{"formula": "TiAu6Sn", "sg": "C2/m", "case": "+2.25% biaxial strain in the (001) plane", "xc": "PBEsol", "volume [Å³ per atom]": 17.7}
{"formula": "C4H5N3O5", "sg": "P-1", "xc": "LDA", "remark": "doubtful", "hole mass (harmonic mean over directions) [m_e]": 3.555}
{"formula": "Cd4Sn4S2Te5Se", "sg": "P2/m, No. 10", "xc": "r2SCAN", "mean distance from the Cd site to its 6 nearest neighbours [Å]": 2.944}
{"formula": "Y2IrPd3", "sg": "R-3m", "case": "at 12 GPa", "xc": "HSE06", "density of states within about 0.2 eV of the Fermi level [states/eV per atom]": 0.605}
{"formula": "C4F6", "sg": "R-3m", "xc": "r²SCAN+D3(BJ)", "calculated smallest direct gap [eV]": 6.543}
{"formula": "TaNbInC", "sg": "P-3m1, No. 164", "xc": "PBEsol", "bulk modulus [GPa]": 180}
{"formula": "TiNb2S2Se4", "sg": "P3m1, No. 156", "xc": "r²SCAN+D3(BJ)", "volume [Å³ per atom]": 21.7}
{"formula": "Zr2IrPd3Si4", "sg": "P-4m2, No. 115", "case": "using the Zr2IrNi3Si4 cell parameters", "xc": "r2SCAN", "mean distance to the nearest neighbour [Å]": 2.380, "mean distance from the Pd site to its first shell of neighbours [Å]": 2.280}
{"formula": "ThBi", "sg": "P6_3/mmc, No. 194", "xc": "r²SCAN+SOC", "shear modulus (Hill average) [GPa]": 27.53, "Young's modulus (Hill average) [GPa]": 72.82, "energy relative to the CsCl type structure [meV/atom]": -42.93, "Poisson's ratio (Hill average)": 0.323, "longitudinal speed of sound in a polycrystal [km/s]": 3.177, "transverse speed of sound in a polycrystal [km/s]": 1.626}
{"formula": "C16H6N4O4", "sg": "P2_1, No. 4", "xc": "PBE0", "calculated band gap [eV]": 2.70}
{"formula": "CsRb2MnO4", "sg": "I-42m, No. 121", "case": "P = 1 GPa", "xc": "ωB97X", "largest spin moment on one atom [μB]": 1.735}
{"formula": "beta-ZrSi", "sg": "Cmcm", "case": "-3% uniaxial strain along [001], other dimensions held", "xc": "r²SCAN+D3(BJ)", "calculated band gap [eV]": 0.00, "measured": "unstrained ZrSi (B27, Pnma): band gap = 0 eV (metallic, no gap)"}
{"formula": "SrNiS3", "sg": "P6_3/mmc, No. 194", "xc": "PBEsol", "volume [Å³ per atom]": 19.2}
{"formula": "C4HN5", "sg": "P2_1/c, No. 14", "xc": "rVV10", "hole mass (harmonic mean over directions) [m_e]": 5.212}
{"formula": "Ir3Ni4", "sg": "C2/m, No. 12", "xc": "PET-OMat-S (machine-learned potential)", "remark": "without LO-TO splitting", "highest zone-center phonon [cm⁻¹]": 250}
{"formula": "Cs2PbF6", "sg": "Fm-3m, No. 225", "case": "using the Cs2SnF6 cell parameters", "xc": "HSE06", "calculated band gap [eV]": 5.83}
{"formula": "Lu3PBi2", "sg": "P-3m1, No. 164", "case": "(0001) plane strained biaxially by -2.25%", "xc": "r2SCAN", "density of states within about 0.2 eV of the Fermi level [states/eV per atom]": 0.211, "energy relative to the unstrained cell [meV/atom]": 10.85, "mean in-plane stress, positive in tension [GPa]": -2.614}
{"formula": "chalcopyrite silver aluminum disulfide", "case": "P = 2 GPa", "xc": "OFR2", "volume [Å³ per atom]": 20.3, "measured": "AgAlS2 (I-42d) at ambient pressure: volume = 20.80 Å³/atom (diffraction)"}
{"formula": "Ti7W5", "sg": "Cmmm, No. 65", "xc": "MGGAC", "calculated band gap [eV]": 0.00}
{"formula": "ReCr5", "sg": "Cmmm, No. 65", "xc": "PBEsol", "calculated band gap [eV]": 0.00}
{"formula": "MoNi7", "sg": "P-6m2", "case": "+1% biaxial strain in the (0001) plane, other dimensions held", "xc": "EAM (force field)", "energy relative to the unstrained cell [meV/atom]": 2.821, "mean in-plane stress, positive in tension [GPa]": 3.797}
{"formula": "Ca3HfRh8", "sg": "P3m1, No. 156", "xc": "r²SCAN+rVV10+SOC", "density of states within about 0.4 eV of the Fermi level [states/eV per atom]": 0.749}
{"formula": "Na2Sc2As2O", "sg": "I4/mmm, No. 139", "case": "+2.4% uniaxial deformation along [001]", "xc": "SevenNet-l3i5 (machine-learned potential)", "energy relative to the unstrained cell [meV/atom]": 2.391, "uniaxial stress, positive in tension [GPa]": 1.491}
{"formula": "AlAsO4 (aluminium arsenate)", "sg": "C222_1, No. 20", "case": "(001) plane strained biaxially by -3%", "xc": "r2SCAN", "volume [Å³ per atom]": 14.4, "measured": "unstrained AlAsO4 (P3121): volume = 13.61 Å³/atom (173 K, diffraction)"}
{"formula": "Mn3Se4", "sg": "P6_3/m, No. 176", "case": "ferromagnetic", "xc": "PBEsol", "formation energy [eV per atom]": -0.38}
{"formula": "Ta2TiWN2", "sg": "P21/m", "xc": "r2SCAN", "formation energy [eV per atom]": -0.89}
{"formula": "Li3SO4F", "sg": "P-43m, No. 215", "xc": "SevenNet-l3i5 (machine-learned potential)", "lowest optical phonon at the zone centre (negative if imaginary) [cm⁻¹]": -169.3}
{"formula": "TiVPtS6", "sg": "Cm", "case": "-3% biaxial strain in the (010) plane, other dimensions held", "xc": "BEEF-vdW", "largest spin moment on one atom [μB]": 1.019, "energy relative to the unstrained cell [meV/atom]": 9.082, "mean in-plane stress, positive in tension [GPa]": -2.309}
{"formula": "ZnO (zinc(II) oxide)", "sg": "P3m1, No. 156", "case": "+2.4% uniaxial deformation along [11-20]", "xc": "LDA", "electron effective mass [electron masses]": 0.14, "measured": "unstrained ZnO (P63mc): electron mass = 0.24 mₑ"}
{"formula": "CdCeCu2", "sg": "P6_3/mmc, No. 194", "xc": "PBEsol", "magnetic moment [μB per atom]": 0.03}
{"formula": "Cd2Mg6S5Te3", "sg": "P3m1", "case": "+1% biaxial strain in the (0001) plane, other dimensions held", "xc": "r2SCAN", "calculated band gap [eV]": 1.00}
{"formula": "RuCu2Al3", "sg": "P-3m1, No. 164", "xc": "BEEF-vdW", "elastic constant C33 [GPa]": 267.5, "elastic constant C44 [GPa]": 48.42, "Poisson's ratio (Hill average)": 0.311, "longitudinal speed of sound in a polycrystal [km/s]": 5.951, "transverse speed of sound in a polycrystal [km/s]": 3.117, "elastic Debye temperature [K]": 436.1}